Simulation summary

Formula, Symmetry, System, Method, Remark, Result, lab value
Au(NO2)(NO3)4 (nitryl tetranitratoaurate), P2_1/c, -, r2SCANh, without LO-TO splitting, highest phonon wavenumber at q = 0 (without LO–TO splitting) 2473 1/cm, -
intermetallic Mg2CdIn5, Pbam, -, r2SCAN, -, net magnetic moment μ 0.00 Bohr magnetons per atom, -
zinc indium aluminum selenide (ZnInAlSe4), I-4, -, r2SCAN, -, shear modulus G 22 GPa; Young's modulus of elasticity 56 GPa, -
Bi2MnSe4, C2/m, (201) surface, r2SCAN, -, γ_surf 0.35 J m⁻², -
NiZnAl4, I4/mcm, "(001) surface, no spin", r2SCAN, -, γ_surf 1.28 J m⁻², -
lead lanthanum selenide (PbLa2Se4), I-42d, (211) surface, r2SCAN+rVV10, -, γ_surf 0.72 J m⁻², -
chalcopyrite AgGaSe2, I-42d, "temperature: 300, mass of: Ag, mass: 63.5", "Boltzmann equation in r2SCAN, with Ag's mass set to 63.5", -, "average lattice thermal conductivity at 300 K (BTE, r2SCAN) with the atomic mass of one element changed 1.11 W m⁻¹ K⁻¹; largest principal value of the r2SCAN BTE lattice thermal conductivity tensor at 300 K with the mass of one element artificially altered 1.16 W m⁻¹ K⁻¹; lattice thermal conductivity along the least conductive direction at 300 K (BTE, r2SCAN, one element's atomic mass modified) 1.01 W m⁻¹ K⁻¹; lattice thermal conductivity anisotropy κ_max/κ_min at 300 K with one element's mass changed (BTE, r2SCAN) 1.14; direction-averaged κ_L at 300 K without isotope scattering (r2SCAN phonon BTE, modified atomic mass for one element) 1.12 W m⁻¹ K⁻¹; average frequency-normalised phonon broadening at 300 K from Boltzmann transport in r2SCAN with a modified mass for one element 5.20 %", -
rock salt scandium monoselenide, -, -, r2SCAN, -, "relative spread of the superconducting gap over the Fermi surface (r2SCAN, with any SOC correction) 62 %; clean-limit London penetration depth (r2SCAN, with any spin-orbit correction) 51 nm; coherence length ξ of the defect-free superconductor from r2SCAN, with any correction for spin-orbit interaction 31 nm; logarithmic average phonon frequency ω_log 8.0 meV", -
La4O4S3, Amm2, -, Boltzmann equation in the hybrid HSE06, -, "off-diagonal fraction κ_OD/κ_L at 300 K from phonon Boltzmann transport at the HSE06 level 3.93 %; κ_lat anisotropy (most conductive over least conductive direction) at T = 300 K in HSE06 2.14; κ_L along the lowest-κ_L direction (HSE06, 300 K) 3.39 W m⁻¹ K⁻¹; HSE06 average phonon linewidth-to-frequency ratio at 300 K 1.9 %; orientationally averaged κ_ph at T = 300 K from the BTE with HSE06 force constants 5.49 W m⁻¹ K⁻¹", -
Ca5Au3, I4/mcm, -, r2SCAN+rVV10, -, mean atomic volume 27.3 Å3/atom, volume = 27.83 Å³/atom (diffraction)
lithium barium ruthenium oxide (LiBa2RuO6), Fm-3m, -, time-dependent r2SCAN, -, position of the main maximum of −Im(1/ε) in TD-DFT 28.2 eV, -
rubidium lithium phosphide (RbLi2P), Pmmn, -, r2SCAN+rVV10, -, calculated E_g 1.24 eV, -
MnFeGa2, I4/mmm, -, "Meep, on r2SCAN", -, WGP extinction ratio at 365 nm 39.1 dB; transmission of the wire grid at 365 nm 64 %, -
AgScS2, R3m, -, perturbation theory (r2SCAN), -, ε_∞ used in AMSET 7.5, -
Al2BaO7Sb2, R32, -, HSE06, -, calculated E_g 4.39 eV, -
scandium aluminum silicide (Sc2AlSi), Amm2, -, linear response in r2SCAN, -, EPC constant λ 0.24, -